{"compound": "K3NaW2O6", "space_group": "P-3", "method": "HSE06@PBE", "calculated band gap [eV]": 3.25}
{"compound": "FGaHfN2", "space_group": "P-6m2, #187", "method": "PBEsol", "electron effective mass [m₀]": 0.21}
{"compound": "ordered TaMoGe0.5Si3.5", "space_group": "P4mm, #99", "method": "r2SCAN", "V/N [Å3/atom]": 14.1}
{"compound": "titanium molybdenum cobalt silicide TiMoCo2Si2", "space_group": "Pmc21, #26", "method": "PBEsol", "V/N [Å3/atom]": 12.4}
{"compound": "ordered InP0.5As0.5", "space_group": "P-4m2, #115", "method": "HSE06@PBE", "calculated E_g^dir [eV]": 0.769}
{"compound": "intermetallic TiTaRu2", "space_group": "P4/mmm, #123", "system": "uniaxial strain ε = +1% along [001]", "method": "PBE", "V/N [Å3/atom]": 15.3}
{"compound": "intermetallic Pd3Cu", "space_group": "Cmmm, #65", "system": "(001) biaxial strain, ε = -0.8%", "method": "MEAM (force field)", "V/N [Å3/atom]": 13.8}
{"compound": "gallium yttrium nitride GaYN2", "space_group": "P4/mmm, #123", "method": "PBE", "E_form [eV per atom]": -0.63}
{"compound": "intermetallic Mn2AuZn", "space_group": "P4/mmm, #123", "system": "+2% [110] uniaxial strain, lateral dimensions fixed", "method": "PBEsol", "density of states N(E) averaged over approximately E_F ± 0.4 eV [states/eV per atom]": 0.668, "max. atomic spin moment m_s [μB]": 3.383, "strain-induced change in total energy [meV atom⁻¹]": 3.979, "uniaxial stress (tension positive) [GPa]": 4.382}
{"compound": "intermetallic LuIn3", "space_group": "Pm-3m, #221", "method": "PBEsol", "remark": "without LO-TO splitting", "highest optical phonon frequency at Γ [1/cm]": 143}
{"compound": "niobium ruthenium carbide Nb2RuC", "space_group": "P63/mmc, #194", "method": "PBE", "density of states N(E) averaged over approximately E_F ± 0.2 eV [states/eV per atom]": 0.649}
{"compound": "wurtzite MgO", "space_group": "P63mc", "system": "at 1.5 GPa", "method": "WC", "electron effective mass [m₀]": 0.35}
{"compound": "Co2NiPtCu4", "space_group": "P4mm", "method": "PBE", "density of states N(E) averaged over approximately E_F ± 0.2 eV [states/eV per atom]": 0.747, "spin polarization near the Fermi level [%]": -53.48, "max. atomic spin moment m_s [μB]": 1.726}
{"compound": "ordered CuIn0.5Ga0.5O2", "space_group": "Pmma, #51", "system": "uniaxial strain ε = +4.5% along [001]", "method": "PBE", "strain-induced change in total energy [meV atom⁻¹]": 11.36, "uniaxial stress (tension positive) [GPa]": 6.278}
{"compound": "intermetallic Fe2CoPd", "space_group": "P4/mmm, #123", "method": "SevenNet-0 (machine-learned potential)", "remark": "doubtful: it relaxed to a cell whose proportions differ from the given one's by over 8%", "V/N [Å3/atom]": 12.4}
{"compound": "HfSSe", "space_group": "P3m1", "system": "+3% uniaxial strain along [0001]", "method": "PBE0@PBE", "calculated E_g^dir [eV]": 3.196}
{"compound": "intermetallic PtNiCu2", "space_group": "C2/m, #12", "method": "PET-OMat-S (machine-learned potential)", "lowest optical phonon frequency at Γ (imaginary shown as negative) [1/cm]": 105.6}
{"compound": "WSeTe", "space_group": "P-6m2", "method": "PBE+D3(BJ)", "G_H [GPa]": 44.19, "Young's modulus (Voigt–Reuss–Hill average) [GPa]": 104.0, "elastic stiffness c11 [GPa]": 173.7, "elastic stiffness c12 [GPa]": 29.63, "elastic stiffness c13 [GPa]": 14.30}
{"compound": "titanium", "space_group": "P6/mmm, #191", "system": "(11-20) biaxial strain, ε = +1.6%", "method": "MACE-MPA-0 (machine-learned potential)", "V/N [Å3/atom]": 17.3, "expt.": "unstrained Ti (P63/mmc): volume 17.66 Å³/atom (diffraction)"}
{"compound": "manganese(II) selenide", "space_group": "P63/mmc, #194", "system": "(10-10) biaxial strain, ε = +1%", "method": "MACE-MPA-0 (machine-learned potential)", "V/N [Å3/atom]": 20.3, "expt.": "unstrained MnSe (P63mc): volume 24.70 Å³/atom (diffraction)"}
{"compound": "intermetallic Ag2Cd", "space_group": "I4/mmm, #139", "system": "(001) biaxial strain, ε = -1.5%", "method": "PBEsol", "cell parameter a [Å]": 3.335, "c lattice constant [Å]": 9.447, "theoretical density [g cm⁻³]": 10.37, "mean nearest-neighbor separation [Å]": 2.825, "shortest Cd–X distance (X in the first shell) [Å]": 2.846, "maximum first-shell bond length around cadmium [Å]": 3.335}
{"compound": "beta-tin Si", "space_group": "I41/amd", "system": "+2% biaxial strain in the (001) plane", "method": "PBE", "density of states N(E) averaged over approximately E_F ± 0.2 eV [states/eV per atom]": 0.369, "mean Fermi speed [10⁵ m/s]": 12.54, "strain-induced change in total energy [meV atom⁻¹]": 7.077, "mean in-plane stress σ_∥ (positive = tensile) [GPa]": 3.662}
{"compound": "cesium lithium vanadium sulfide Cs2LiVS4", "space_group": "Fddd, #70", "system": "uniaxial strain ε = +2.4% along [010]", "method": "PBEsol", "maximum first-shell bond length around cesium [Å]": 3.851, "mean transverse strain ε_trans [%]": -0.629}
{"compound": "alpha-Fe2O3", "space_group": "R-3c", "method": "HSE03", "remark": "doubtful: the run may have ended in a false, metastable or unconverged electronic or spin state", "calculated E_g^dir [eV]": 2.951, "max. atomic spin moment m_s [μB]": 4.174, "expt.": "smallest direct gap 2.58 eV (corundum, photoelectrochemical spectral response), ordered moment 4.6 μB (for Fe)"}
{"compound": "GeO4Ti", "space_group": "Cmmm, #65", "system": "using the GeSiO4 cell parameters", "method": "HSEsol", "calculated band gap [eV]": 3.14}
{"compound": "barium nickel phosphide BaNi2P2", "space_group": "I4/mmm, #139", "system": "(001) biaxial strain, ε = -1%", "method": "PBE", "cell parameter a [Å]": 3.914, "c lattice constant [Å]": 12.10, "theoretical density [g cm⁻³]": 5.672, "mean nearest-neighbor separation [Å]": 2.472, "shortest Ba–X distance (X in the first shell) [Å]": 3.368, "maximum first-shell bond length around barium [Å]": 4.133, "expt.": "unstrained BaNi2P2 (I4/mmm): a = 3.947, c = 11.82 Å"}
{"compound": "iridium molybdenum oxide IrMoO5", "space_group": "Amm2, #38", "system": "(001) biaxial strain, ε = +2.4%", "method": "r2SCAN", "remark": "doubtful", "strain-induced change in total energy [meV atom⁻¹]": 24.62}
{"compound": "B1 silicon carbide", "system": "(001) biaxial strain, ε = +3%", "method": "PBEsol+D3", "lowest optical phonon frequency at Γ (imaginary shown as negative) [1/cm]": 228.8}
{"compound": "ordered Ba0.5Sr0.5TiO3", "space_group": "Pmm2, #25", "system": "+2.4% [001] uniaxial strain, lateral dimensions fixed", "method": "SCAN", "electron effective mass [m₀]": 0.76}
{"compound": "ordered HgS0.5Se0.5", "space_group": "P63mc, #186", "method": "Stillinger-Weber (force field)", "V/N [Å3/atom]": 26.6}
{"compound": "Mo2S3Se", "space_group": "P3m1", "system": "-3% biaxial strain in the (0001) plane", "method": "PBEsol", "hole effective mass (harmonic mean over directions) [m₀]": 1.045}
{"compound": "W3Tc", "space_group": "Pm-3n", "method": "PBE", "density of states N(E) averaged over approximately E_F ± 0.2 eV [states/eV per atom]": 0.892}